DFT results

With DFT (LDA), we obtain for CuFe3 (space group Pmm2, No. 25) (remark: doubtful) a net magnetization of 0.58 μB/atom.
With DFT-PBEsol, we obtain for CrAs (space group I4_1md, No. 109) (in the unit cell of VAs) a net magnetization of 0.48 μB/atom. Experimentally, CrAs (zincblende, F-43m) has a saturation moment per atom of 1.5 μB (film, 300 K, epitaxial on GaAs(001), field in plane, SQUID magnetometry).
With LAK, we obtain for Ca3PdGa3Ge2 (space group P-62m) (+3% biaxial strain in the (0001) plane, other dimensions held) a density of states within about 0.2 eV of the Fermi energy of 0.297 states/eV per atom.
With DFT-PBEsol, we obtain for Co4CO (space group Fdd2, No. 43) (remark: doubtful) a net magnetization of 0.63 μB/atom.
With r2SCAN+SOC, we obtain for Pt2PbGe2 (space group P63/mmc) a density of states within about 0.2 eV of the Fermi energy of 0.347 states/eV per atom.
Calculations on Al4Ni2CoIr (space group I4mm, No. 107) with DFT-PBEsol yield a c33 of 213.0 GPa, a c44 of 132.2 GPa, a Poisson's ratio (Hill) of 0.347, a longitudinal wave velocity of the polycrystalline aggregate of 5.864 km/s, a transverse sound velocity v_t of the polycrystalline aggregate of 2.838 km/s and a Debye temperature from elastic wave velocities of 413.4 K.
Calculations on CuNiSrSi (space group P6_3mc, No. 186) (under uniaxial strain of +0.8% in the [11-20] direction) with DFT-PBEsol yield a mean atomic volume of 18.6 Å³ per atom.
With rev-vdW-DF2, we obtain for OF2 (space group Pnma, No. 62) (at a pressure of 6 GPa) a mean atomic volume of 10.6 Å³ per atom.
Calculations on MoZr5Si4 (space group P4/m, No. 83) with PET-OMAD-S (machine-learned potential) yield a c44 of 101.1 GPa, a Poisson's ratio (Hill) of 0.245, a longitudinal wave velocity of the polycrystalline aggregate of 6.316 km/s, a transverse sound velocity v_t of the polycrystalline aggregate of 3.671 km/s and a Debye temperature from elastic wave velocities of 467.4 K.
Calculations on HfRh5 (space group Cmmm) (at 8 GPa) with LAK yield a theoretical energy gap of 0.00 eV.
Calculations on CIn4Cl6O (space group R3m) with MS1 (remark: doubtful) yield a hole eff. mass (directional harmonic avg.) of 0.871 m_0.
Calculations on Mo2Nb2S7Se (space group P3m1, No. 156) with r2SCAN+rVV10 (remark: doubtful: it includes the strain energy of another functional's geometry) yield a ΔE_f of -1.10 eV per atom.
With DFT-r2SCAN, we obtain for Al2InScN4 (space group C2/m, No. 12) a mean atomic volume of 10.1 Å³ per atom.
With DFT-PBEsol, we obtain for NaKPH (space group P3m1, No. 156) (under uniaxial strain of +3% in the [11-20] direction) a theoretical smallest direct gap of 1.401 eV.
With DFT-PBEsol, we obtain for NaSrHgBi (space group F-43m) (-1.5% biaxial strain in the (001) plane) (remark: doubtful: the gap is so narrow that the bands may be inverted) an average electron effective mass of 0.18 m_0.
With evGW@r2SCAN, we obtain for SbGaCl6 (space group C2, No. 5) a theoretical energy gap of 5.42 eV.
Calculations on PF3 (space group Ama2, No. 40) with rev-vdW-DF2 yield a threshold energy for strong absorption (10 per micrometer) of 5.887 eV, a reflectivity at 589 nm of 4.157 %, a refractive index n (λ = 589 nm) of 1.512, a 589 nm extinction coefficient of 0.000, a refractive index n (λ = 193 nm) of 1.749 and a 193 nm extinction coefficient of 1.006.
With DFT-PBEsol, we obtain for CoFe2Mn3 (space group Cm, No. 8) a density of states within about 0.2 eV of the Fermi energy of 1.347 states/eV per atom, a degree of spin polarisation around E_F of 29.79 % and a largest local magnetic moment (spin contribution) of 2.150 μ_B.
With DFT-r2SCAN, we obtain for ZrCu2Sr2Se5 (space group C2/m, No. 12) (under uniaxial strain of +1.5% in the [010] direction) an E(ε) − E(0) of 1.618 meV atom⁻¹ and a uniaxial stress (tension positive) of 1.510 GPa.
With TASK, we obtain for WO3 (space group P6_322, No. 182) (in the unit cell of TeO3) a theoretical smallest direct gap of 2.459 eV. Experimentally, unstrained WO3 (P21/c) has a smallest direct gap of 3.5 eV (direct optical gap, photoelectrochemical).
Calculations on Zr4Li (space group C2/m) with SOGGA yield a mean atomic volume of 20.6 Å³ per atom.
With DFT-HSE06, we obtain for anatase TiO2 (space group I4_1/amd, No. 141) (ε = -1.5% along [100], all other strain components zero) a theoretical smallest direct gap of 4.110 eV, a median optical transition energy of 8.166 eV, an E(ε) − E(0) of 3.420 meV atom⁻¹ and a uniaxial stress (tension positive) of -5.999 GPa. Experimentally, unstrained TiO2 (anatase, I41/amd) has a smallest direct gap of 3.98 eV (experiment quoted from earlier work).
With r2SCAN+SOC, we obtain for AlPtMn6 (space group Pm-3, No. 200) a theoretical energy gap of 0.00 eV.
Calculations on Ni5CoFe4Mn2 (space group Pmm2, No. 25) (under uniaxial strain of +0.5% in the [010] direction) with DFT-PBEsol yield a net magnetization of 1.22 μB/atom.
Calculations on YInTe2 (space group Cccm, No. 66) with WC yield a density of states within about 0.2 eV of the Fermi energy of 0.443 states/eV per atom.
With DFT-r2SCAN, we obtain for A15 Mo3Al (space group Pm-3n) (-1% uniaxial strain along [111]) a mean atomic volume of 15.1 Å³ per atom.
Calculations on LiMgPdSn-type CoFeCrGe (+1.6% (001) biaxial strain) with DFT-PBEsol yield a μ_orb of the most magnetic element of -0.006 μ_B, an E(ε) − E(0) of 2.337 meV atom⁻¹ and an average of the two in-plane principal stresses (tension taken as positive) of 1.948 GPa.
Calculations on RhNb2Ta3 (space group P4/mmm, No. 123) with DFT-PBEsol yield a density of states within about 0.2 eV of the Fermi energy of 0.811 states/eV per atom.
With DFT-r2SCAN, we obtain for M-type LuTaO4 (space group C2/c) a hole eff. mass (directional harmonic avg.) of 1.822 m_0.
Calculations on BiAt3 (space group R-3, No. 148) with DFT-PBEsol (remark: doubtful: it includes the strain energy of another functional's geometry) yield a ΔE_f of -0.52 eV per atom.
With DFT-PBEsol, we obtain for Sc2Te2Se (space group Immm, No. 71) a Debye temperature from elastic wave velocities of 254.3 K.
With DFT-r2SCAN, we obtain for Cs4MgCdSn2 (space group C2/m) a Debye temperature from elastic wave velocities of 103.2 K.